{"compound": "LiBO2", "space_group": "I-42d", "method": "r²SCAN+rVV10", "shear elastic modulus [GPa]": 121, "Young's modulus E [GPa]": 294}
{"compound": "Ni3Fe7", "space_group": "C2/m, #12", "method": "r2SCAN", "net magnetic moment μ [Bohr magnetons per atom]": 2.21, "experimental value": "Fe0.7Ni0.3 (alloy): saturation moment per atom 2.272 μB (2 K, mean moment, mainly bcc with minor fcc before annealing)"}
{"compound": "Li2PdH2", "space_group": "I4/mmm", "method": "r2SCAN", "ρ(300 K) for 8 nm × 8 nm wire from r2SCAN [μΩ·cm]": 26.0}
{"compound": "CaTeO4", "space_group": "Pbcn, #60", "system": "temperature: 300, mass of: Ca, mass: 87.6", "method": "Boltzmann equation in r²SCAN, with Ca's mass set to 87.6", "off-diagonal share of the phonon thermal conductivity at 300 K from r2SCAN Boltzmann transport with one atomic species assigned a different mass [%]": 5.00, "Γ_4ph/Γ_total of heat-carrying phonons at 300 K (r2SCAN, BTE, mass of one element changed) [%]": 4.0, "phonon MFP at 50% κ_L accumulation at 300 K from the r2SCAN BTE with the atomic mass of one element modified [nm]": 43.4, "BTE-calculated LTC along the a axis at 300 K using r2SCAN with one element assigned a different mass [W/m-K]": 4.61, "b-axis lattice thermal conductivity at 300 K (BTE, r2SCAN) with the atomic mass of one element changed [W/m-K]": 3.43, "κ_ph ∥ c (300 K, phonon BTE, DFT-r2SCAN, modified mass for one element) [W/m-K]": 6.96}
{"compound": "Co2Sc5", "space_group": "C2/c, #15", "method": "r2SCAN", "calculated band gap [eV]": 0.00}
{"compound": "Co2HfPa", "space_group": "I4/mmm, #139", "method": "r²SCAN, for the best-conducting or the mean polarisation", "remark": "above a zero of ε1 at 0.97 eV that is too damped to count", "E_pl of the lowest plasmon mode (best-conducting or average polarization) [eV]": 16.30}
{"compound": "InZnAgSe3", "space_group": "Cm, #8", "method": "r2SCAN", "maximum directional lattice thermal conductivity at 300 K from the Boltzmann transport equation with r2SCAN [W/m-K]": 2.12}
{"compound": "brownmillerite-type Al2Ca2O5", "method": "r²SCAN+rVV10", "shear elastic modulus [GPa]": 86, "Young's modulus E [GPa]": 219}
{"compound": "orthorhombic Zn2BaAs2", "method": "TASK", "calculated difference between the minimum direct gap and the fundamental gap with the TASK functional [eV]": 0.00}
{"compound": "Zn7MgO8", "space_group": "Cm, #8", "method": "HSE06", "average volume per atom [Å3/atom]": 11.9}
{"compound": "trigonal YOF", "method": "HSE06", "calculated min. direct gap [eV]": 6.64, "experimental value": "band gap 7.2 eV (powder)"}
{"compound": "LaKO2", "space_group": "R-3m, #166", "method": "r²SCAN+rVV10", "average volume per atom [Å3/atom]": 18.3, "experimental value": "volume 18.49 Å³/atom (diffraction)"}
{"compound": "ReLa2O5 (321) surface", "space_group": "I4/m, #87", "method": "r²SCAN+rVV10", "surface formation energy [J m⁻²]": 1.22}
{"compound": "ilmenite-type MnNaCl3", "method": "r²SCAN+U+rVV10", "remark": "the magnetic order is undecided", "net magnetic moment μ [Bohr magnetons per atom]": 0.00}
{"compound": "Ba3SiO (001) surface", "space_group": "Pnma, #62", "method": "r2SCAN", "surface formation energy [J m⁻²]": 0.51}
{"compound": "Rh3Ti2", "space_group": "I4/mmm, #139", "method": "anisotropic Eliashberg theory in r²SCAN", "anisotropic Eliashberg T_c (r2SCAN, with any spin-orbit correction) [K]": 2.3}
{"compound": "PtPdTe", "space_group": "P2_1/m, #11", "system": "spin-unpolarized", "method": "r²SCAN+rVV10", "average volume per atom [Å3/atom]": 19.5}
{"compound": "AlLaSrO4", "space_group": "P2_12_12_1, #19", "method": "HSE06", "net magnetic moment μ [Bohr magnetons per atom]": 0.00}
{"compound": "SnIn2ZnSb4", "space_group": "I-42m, #121", "method": "HSE06+D3", "net magnetic moment μ [Bohr magnetons per atom]": 0.00}
{"compound": "Bi2CaSe4", "space_group": "R-3m, #166", "method": "AMSET without the carriers' screening of phonons (r²SCAN's bands fitted to HSE06's, with spin-orbit coupling)", "electron mobility at 600 K (AMSET) [cm2/V·s]": 62, "maximum n-type power factor at 600 K (AMSET) [μW/(cm K²)]": 2.4, "Seebeck coefficient calculated with AMSET at 600 K and an electron concentration of 10¹⁹ cm⁻³ [μV/K]": -174, "peak dimensionless figure of merit for electron carriers at 600 K with an assumed phonon thermal conductivity κ_ph": 0.13, "second-best-axis μ_n at 600 K computed with AMSET [cm2/V·s]": 83, "polar optical phonon scattering rate of electrons in the pure crystal at 600 K [per ps]": 137.6}
{"compound": "Al2ZnSc (111) surface", "space_group": "P4/mmm, #123", "method": "r2SCAN", "work function [eV]": 4.07}
{"compound": "inverse spinel Ga2MgO4", "space_group": "Imma, #74", "method": "r2SCAN", "calculated band gap [eV]": 3.40}
{"compound": "Sn4Cu3SrO12", "space_group": "Im-3, #204", "method": "Boltzmann equation in r²SCAN+U", "average frequency-normalised phonon broadening at 300 K from r2SCAN+U Boltzmann transport calculations [%]": 1.07}
{"compound": "Al2MgO4 spinel", "space_group": "Fd-3m, #227", "method": "r²SCAN, from the elastic constants", "v_L (polycrystal) [km s⁻¹]": 9.79, "polycrystalline transverse sound velocity [km s⁻¹]": 5.47, "Θ_D (elastic) [K]": 844, "experimental value": "longitudinal speed of sound 9.785 km/s (spinel, 298 K, zero-pressure intercept of fit to high-pressure data, sideband fluorescence), transverse speed of sound 5.66 km/s (spinel), Debye temperature 879 K (spinel, 298 K, from elastic constants, from room-temperature elastic data)"}